DFT results

Formula	Symmetry	System	measured	Method	Result
thallous iodide (TlI)	Cmcm, orthorhombic	-	band gap = 2.87 eV (single crystal, 2 K, polarised reflectance)	HSE06@PBE	theoretical E$_{gap}$ 2.53 eV
B1 lithium chloride	-	Mg atom occupying a Li lattice site (Mg$_{Li}$), 1 in 27	-	DFT-PBEsol	substitutional energy 3.12 eV
PdNi	R-3m	(11-20) surface, 9.4 Å film	-	EAM (force field)	surface formation energy 1.76 J m-2
Zn$_2$SSe	P3m1, trigonal	-	-	PET-OMat-S (machine-learned potential)	formation energy per atom -0.75 eV per atom